DFT results

r²SCAN+rVV10 predicts that rhombohedral MgHfB2O6 in R-3 has a shear elastic modulus of 89 GPa and an elastic modulus of 224 GPa.
r²SCAN+U gives triclinic MgCu7Y8O20 in P1 a ρ_calc of 5.28 g/cm³ and an energy relative to competing phases of 30 meV/atom.
DFT-r2SCAN predicts that orthorhombic Sn5Sb6 in Cmmm has a bulk elastic modulus of 55 GPa.
DFT-r2SCAN predicts that rhombohedral WTaNa2O6 in R32 has a magnetic moment per atom of 0.00 Bohr magnetons per atom.
DFT-r2SCAN predicts that rhombohedral GaCuNi4Ti5Ge4 in R3m has a mean sound velocity (Debye average) of 4.05 km s⁻¹, a highest acoustic velocity v_max over all propagation directions of 6.54 km s⁻¹, a minimum acoustic velocity v_min over all propagation directions of 3.37 km s⁻¹, a characteristic acoustic impedance of the polycrystalline material of 42.4 MRayl and an amorphous limit of the lattice thermal conductivity at 300 K from the Cahill model of 1.07 W/m·K.
r²SCAN+rVV10 gives cubic Bi28Sn11Sr28K4 in P23 a ρ_calc of 5.93 g/cm³, an energy relative to competing phases of 71 meV/atom and a crystal binding energy relative to isolated atoms of 3.14 eV atom⁻¹.
r²SCAN, from the Fermi surface predicts that orthorhombic NiTm2Ge6 in Cmce has a mean plasma energy ħω_p of 2.30 eV.
MPB, on r²SCAN with the gap of HSE06 predicts that orthorhombic AlGaBeO4 in Pnma has a shortest wavelength with anomalous dispersion in a waveguide of 526 nm.
Boltzmann equation in the hybrid HSE06 gives MnPt3O6 in Cmmm (temperature: 300) (remark: without scattering by spins) an orientation-averaged phonon thermal conductivity at 300 K calculated with the HSE06 hybrid functional of 33.1 W/m·K, a LTC in the most thermally resistive direction at 300 K from the phonon Boltzmann equation at the HSE06 level of 22.94 W/m·K and a ratio of maximum to minimum directional lattice thermal conductivity at 300 K from the Boltzmann transport equation with HSE06 of 1.92.
DFT-r2SCAN gives tetragonal V2NbO3 in P4/mmm a width of the photon-energy range with indefinite permittivity of 0.00 eV, a C*_ab of 6, a perceptual lightness L* of 77, an a* (+ red, − green) of -1, a colour coordinate b* of 5 and a minimum plasma energy over polarizations of 2.59 eV.
DFT-r2SCAN predicts that the (103) surface of Ta3Re in Immm has a surface formation energy of 3.28 J/m2.
DFT-HSE06 predicts that orthorhombic Sn2AgSbTe2Se2 in Cmmm has a calculated E_g of 0.00 eV.
Boltzmann equation in PET-OMat, on a structure that the potential relaxed and DFT didn't gives GdYThO2NH3 in Imm2 (temperature: 300) an isotropic average of the lattice thermal conductivity κ_l at 300 K from MLP-based BTE calculations of 13.70 W/m·K, a κ_L along the highest-κ_L direction (BTE, MLIP, 300 K) of 16.82 W/m·K, a lattice thermal conductivity along the least conductive direction at 300 K (BTE, machine-learned potential) of 9.96 W/m·K, a MLIP-based Boltzmann-transport lattice thermal conductivity anisotropy (highest/lowest direction) at 300 K of 1.69, an average isotopically pure lattice thermal conductivity at 300 K (BTE, machine-learning potential) of 13.80 W/m·K and an avg. phonon linewidth/frequency (300 K, BTE, ML potential) of 1.62 %.
DFT-r2SCAN gives tetragonal BeTa2B2 in P4/mbm a ρ_calc of 12.04 g/cm³, an energy relative to competing phases of 243 meV/atom, a crystal binding energy relative to isolated atoms of 6.97 eV atom⁻¹ and a total density of states (TDOS) at E_F of 0.38 per eV per atom.
In the lab, MgSnN2 (alloy, Fm-3m) shows a band gap of 2.3 eV. DFT-HSE06 gives MgSnN2 in Cmmm a calculated E_g of 1.99 eV.
r²SCAN+rVV10 predicts that tetragonal ordered PbTe0.5Se0.5 in I41/amd has a ρ_calc of 8.15 g/cm³, an energy relative to competing phases of 24 meV/atom and a crystal binding energy relative to isolated atoms of 3.41 eV atom⁻¹.